DFT results

Cu3PS4 (space group P-43m) by BLYP -> DOS within ~0.2 eV of EF 0.288 states/eV per atom, G_VRH 28.68 GPa, E_Hill 74.37 GPa, elastic constant C11 85.73 GPa, elastic constant C12 48.55 GPa, elastic constant C44 38.35 GPa
CaZnGe (space group F-43m) by PET-MAD-S 1.6 (machine-learned potential) (remark: without LO-TO splitting) -> highest optical phonon frequency at Γ 221 cm⁻¹
NiP (space group Cmcm) by AM05 -> DOS within ~0.2 eV of EF 0.401 states/eV per atom, average vF 6.450 10⁵ m/s
InCu2Bi (space group Pmmn) by optB86b-vdW -> DOS within ~0.2 eV of EF 0.358 states/eV per atom
Cd3SSeTe (space group Imm2) by PBEsol -> lowest optical-branch frequency at the BZ center (negative for an imaginary mode) 34.15 cm⁻¹, directionally averaged lattice thermal conductivity κL at 300 K 4.316 W m-1 K-1, κl,avg (300 K, no isotope scattering) 4.383 W m-1 K-1
PbBiO2F (space group P21/m), -1.5% uniaxial strain along [001] by HSE06 -> calculated Eg (direct) 3.425 eV
KHBr2 (space group R-3m) by HSE06 -> calculated E_gap 5.60 eV
V2SiO5 (space group I41/amd), -1.5% uniaxial strain along [001] by PBEsol -> magnetization M 0.43 Bohr magnetons per atom
InGaTe2 (space group P3m1) by LDA -> formation energy -0.26 eV per atom
Bi2GeO5 (space group Cmc21), +3% biaxial strain in the (001) plane by PBEsol -> volume per atom 15.1 Å3/atom; vs observed: unstrained Bi2GeO5 (Cmc21): volume = 14.46 Å³/atom (diffraction)
Hf2InN (space group R3m) by HSEsol -> calculated E_gap 0.00 eV
TaRuPt4 (space group F-43m) by HSE06 -> magnetization M 0.23 Bohr magnetons per atom
In4Sb3N (space group P-43m) by PET-OMAD-S (machine-learned potential) -> mixing energy relative to InSb and InN in the F-43m structure 157.0 meV/atom
Sr2Ir2GaSn (space group P4mm) by r2SCAN -> ρ × λ parallel to the c axis 28.53 10⁻¹⁶ Ω m²
Zr3S3SeTe2 (space group Cm), +1.5% biaxial strain in the (001) plane by rVV10 (remark: doubtful: the gap is so narrow that the bands may be crossed or inverted) -> calculated E_gap 0.06 eV
TiAs2O6H2 (space group P-3) by HSE06+D3(BJ) -> bulk modulus B0 36 GPa
RbVCl6 (space group F-43m) by EV93 (remark: doubtful) -> electron effective mass 2.89 m0
Ga3Al2AsSb4 (space group Imm2), +1.5% uniaxial strain along [010], other dimensions held by r2SCAN -> E_strain 2.091 meV/atom, uniaxial stress (+ tensile, − compressive) 1.584 GPa
Mg2ZnCd3Se4Te2 (space group Cm) by HISS -> volume per atom 28.9 Å3/atom
Ti2Co (space group I4/mcm) by r2SCAN -> unit-cell parameter a 5.841 Å, c-axis lattice parameter 5.178 Å, density ρ 5.816 g/cc, average nearest-neighbour interatomic distance 2.515 Å, average distance from Ti to its 15 nearest neighbors 2.939 Å
LiPF6 (space group Fm-3m) by AFQMC -> energy of cohesion 4.208 eV per atom
SrCu5 (space group F-43m) by PBEsol+D3(BJ) -> volume per atom 14.2 Å3/atom; vs observed: SrCu5 (P6/mmm): volume = 16.21 Å³/atom (diffraction)
MgCa2F6 (space group P-31m) by PET-MAD-S 1.6+D3(BJ) (machine-learned potential) -> lowest optical-branch frequency at the BZ center (negative for an imaginary mode) -93.19 cm⁻¹
WMoS4 (space group Amm2) by HSE06+D3(BJ) -> formation energy -1.04 eV per atom